According to r²SCAN+rVV10, ZrTeS₄ [P2/m, No. 10] has a calculated minimum direct band gap of 1.24 eV and a calculated fundamental gap including spin–orbit effects of 1.09 eV.
At the HSE06 level, RbK₂Tb(PO₄)₂ [P3̄m1, No. 164] (remark: 4f levels left out) shows a calculated minimum direct band gap of 6.80 eV.
As measured, ZrTiO4 (alloy, Pbcn) has a band gap of 3.65 eV (diffuse reflectance at room temperature). At the r2SCAN level, ZrTiO₄ [I4₁md, No. 109] shows a calculated minimum direct band gap of 2.91 eV.
According to HSE06, Mn(BH₄)₂ [I4₁/acd, No. 142] has a calculated minimum direct band gap of 5.35 eV.
According to HSE06, K₃TmSb₂O₆ [P3̄m1, No. 164] (remark: 4f levels left out) has a calculated minimum direct band gap of 4.27 eV, a calculated fundamental gap including spin–orbit effects of 3.76 eV and a calculated smallest same-k valence-to-conduction gap with SOC of 4.19 eV.
According to HSE06, FrLa₂CuS₄ [Cmcm, No. 63] has a calculated minimum direct band gap of 1.95 eV, a calculated fundamental gap including spin–orbit effects of 1.91 eV and a calculated smallest same-k valence-to-conduction gap with SOC of 1.94 eV.
According to HSE06, K3Tm3NpS8 [R-3m] (remark: 4f levels left out) has a calculated minimum direct band gap of 3.13 eV.
According to r2SCAN, Ba3RhO5 [P4/mbm] has a calculated minimum direct band gap of 0.34 eV.
According to HSE06, Cs₂RbKV₂O₇ [C2/m, No. 12] has a calculated minimum direct band gap of 5.24 eV and a calculated fundamental gap including spin–orbit effects of 5.07 eV.
At the HSE06 level, Li₄TiMoO₆ [C2, No. 5] shows a calculated minimum direct band gap of 1.76 eV.
According to HSE06, C₁₀H₆Ag₂N₁₀O₆ [C2/c, No. 15] has a calculated minimum direct band gap of 1.98 eV and a calculated fundamental gap including spin–orbit effects of 1.94 eV.
According to HSE06, SrF₃ [Cmcm, No. 63] has a calculated minimum direct band gap of 3.34 eV.
At the HSE06 level, Sr₂EuI₆ [C2/m, No. 12] shows a calculated minimum direct band gap of 3.29 eV and a calculated fundamental gap including spin–orbit effects of 3.03 eV.
At the GW (G0W0 from r²SCAN) level, Li₂RuF₆ [P4₂/mnm, No. 136] shows a calculated minimum direct band gap of 4.00 eV, a quasi-particle pole strength at the valence band top of 0.78 and a Z_CBM of 0.77.
According to HSE06, BaYF₆ [P1̄, No. 2] has a calculated minimum direct band gap of 2.70 eV and a calculated fundamental gap including spin–orbit effects of 2.70 eV.
At the r2SCAN level, Cs₃Rh₂H₉ [P6₃/mmc, No. 194] shows a calculated minimum direct band gap of 2.53 eV.
According to HSE06, FrAmF₆ [R3̄, No. 148] has a calculated minimum direct band gap of 3.87 eV.
As measured, SrP2O6 (amorphous) has an optical gap of 6.8 eV (metaphosphate glass, thin sample, edge at 180 nm, VUV transmission edge). According to HSE06, SrP₂O₆ [P2₁/c, No. 14] has a calculated minimum direct band gap of 7.48 eV and a calculated fundamental gap including spin–orbit effects of 7.48 eV.
At the HSE06 level, Na₂TiSiS₅ [Cmc2₁, No. 36] shows a calculated minimum direct band gap of 2.17 eV and a calculated fundamental gap including spin–orbit effects of 2.16 eV.
In the lab, Bi2MoO6 (orthorhombic Aurivillius, Pca21) shows a band gap of 2.54 eV (powder, UV-vis diffuse reflectance). At the r2SCAN level, Bi₂MoO₆ [I4̄2m, No. 121] shows a calculated minimum direct band gap of 3.24 eV and a calculated fundamental gap including spin–orbit effects of 2.60 eV.
According to HSE06, YCmV2O8 [I-4m2] has a calculated minimum direct band gap of 4.04 eV and a calculated fundamental gap including spin–orbit effects of 3.26 eV.
Experimentally, GaAs0.5Sb0.5 (alloy, F-43m) has a band gap of 0.81 eV. At the HSE06 level, Ga2SbAs [I-42d] shows a calculated minimum direct band gap of 1.07 eV, a calculated fundamental gap including spin–orbit effects of 0.90 eV and a calculated smallest same-k valence-to-conduction gap with SOC of 0.90 eV.
At the HSE06 level, TlBr₄ [C2/m, No. 12] shows a calculated minimum direct band gap of 2.41 eV, a calculated fundamental gap including spin–orbit effects of 2.27 eV and a calculated smallest same-k valence-to-conduction gap with SOC of 2.33 eV.
According to HSE06, BaCaMgSe₃ [Cmcm, No. 63] has a calculated minimum direct band gap of 2.93 eV, a calculated fundamental gap including spin–orbit effects of 2.71 eV and a calculated smallest same-k valence-to-conduction gap with SOC of 2.89 eV.
At the HSE06 level, Ba3U2P2O5 [I4/mmm] shows a calculated minimum direct band gap of 1.54 eV.
According to HSE06, RaAuF6 [P-1] has a calculated minimum direct band gap of 2.66 eV and a calculated fundamental gap including spin–orbit effects of 2.54 eV.
At the HSE06 level, BeCN₂ [Cm, No. 8] shows a calculated minimum direct band gap of 4.05 eV and a calculated fundamental gap including spin–orbit effects of 3.76 eV.
According to HSE06, Rb2Np2O7 [Imma] has a calculated minimum direct band gap of 3.51 eV.
According to HSE06, C10H6CuN6O8 [P-1] has a calculated minimum direct band gap of 3.71 eV.
At the HSE06 level, TlTmCdCl₆ [P3̄1c, No. 163] (remark: 4f levels left out) shows a calculated minimum direct band gap of 4.72 eV, a calculated fundamental gap including spin–orbit effects of 4.67 eV and a calculated smallest same-k valence-to-conduction gap with SOC of 4.67 eV.
According to HSE06, CsRb₂I₃ [P3̄m1, No. 164] has a calculated minimum direct band gap of 4.93 eV, a calculated fundamental gap including spin–orbit effects of 4.59 eV and a calculated smallest same-k valence-to-conduction gap with SOC of 4.59 eV.
At the HSE06 level, YAuOTe [Cmme, No. 67] shows a calculated minimum direct band gap of 1.25 eV, a calculated fundamental gap including spin–orbit effects of 0.70 eV and a calculated smallest same-k valence-to-conduction gap with SOC of 1.04 eV.